Simulation summary

crystal & symmetry & case & functional & result & lab value \\
\hline
Y$_2$AsTe$_3$ & P$\bar{4}$m2 & - & PBEsol & logarithmic mean energy of the phonons that couple 13.1 meV; product of λ and the phonons' mean square energy 68 meV² & - \\
Cs$_4$Pb$_3$F$_{10}$ & Pc & - & a learned potential, harmonic, on a structure that the potential relaxed and DFT didn't & lowest optical phonon at Γ (negative if imaginary) by a learned potential 16 cm⁻¹; highest phonon at Γ without the LO shift by a learned potential 420 cm⁻¹; lowest phonon among the waves that double the cell (negative if imaginary) by a learned potential 1 cm⁻¹; most imaginary phonon (negative, or 0 if there is none) by a learned potential 0 cm⁻¹; top of the phonon spectrum by a learned potential 420 cm⁻¹; mean phonon frequency by a learned potential 135 cm⁻¹ & - \\
LaSnSbO6 & P312 & - & r²SCAN & net magnetic moment 0.00 μB per atom & - \\
ScOBr & Pmmn & - & vdW-DF3-opt2 & net magnetic moment 0.00 μB per atom & - \\
rhombohedral AgBiSe$_2$ & R$\bar{3}$m & temperature: 300 & PET-OMAD, anharmonic (SCPH) (on a structure that the potential relaxed and DFT didn't) & lowest static frequency in the superlattice at 300 K by SCPH in a learned potential 17 cm⁻¹; static frequency of the softest mode that doubles the cell at 300 K by SCPH in a learned potential 21 cm⁻¹; static frequency of the lowest optical mode at Γ, if it's polar, at 300 K by SCPH in a learned potential 64 cm⁻¹; anharmonicity σ at 300 K by SCPH in a learned potential 0.39; vibrational free energy at 300 K by SCPH in a learned potential -71.1 meV per atom; temperature from which it is stable by SCPH in a learned potential 0.0 K & - \\
CsNa4PbSb & R3m & - & r²SCAN & density 3.71 g/cm³; energy above competing phases 137 meV/atom; cohesive energy 1.80 eV/atom; states at Fermi level 0.36 per eV per atom & - \\
ScPtCd & Cmcm & - & PBEsol & net magnetic moment 0.00 μB per atom & - \\
baddeleyite-type TiO2 & P21/c & - & r²SCAN & electronic permittivity 6.94 & TiO2 (rutile, P42/mnm): electronic permittivity = 7.37 (weighted mean over directions) \\
CaLa$_2$Si$_2$Te$_2$ & R$\bar{3}$m & - & r²SCAN & resistivity at 300 K 55.4 μΩ cm & - \\
LiP$_3$S$_2$ & P2$_1$/m & - & r²SCAN & formation energy -0.29 eV per atom & - \\
MgCrO$_4$·5H$_2$O & P$\bar{1}$ & - & r²SCAN+rVV10, at 0 K, by one route & spontaneous polarisation 0.0 μC/cm² & - \\
Li$_2$Bi & Cmcm & - & r²SCAN+rVV10, from the optical spectrum & plasma energy of the free electrons 4.93 eV & - \\
chalcopyrite AgAlTe$_2$ & - & - & PBE0 & volume 30.8 Å³ per atom & volume = 29.31 Å³/atom (diffraction) \\
EuBN & Cmcm & - & r²SCAN & largest atomic moment 6.41 μB; magnetisation 0.00 T; size of the spin polarisation at Fermi level 0.0 %; lead of parallel spins over the best other order -19 meV per magnetic atom & - \\
Ta$_2$VB$_4$C & R$\bar{3}$m & - & r²SCAN & formation energy -0.72 eV per atom & - \\
W2MoPt & P21/m & - & r²SCAN & net magnetic moment 0.00 μB per atom & - \\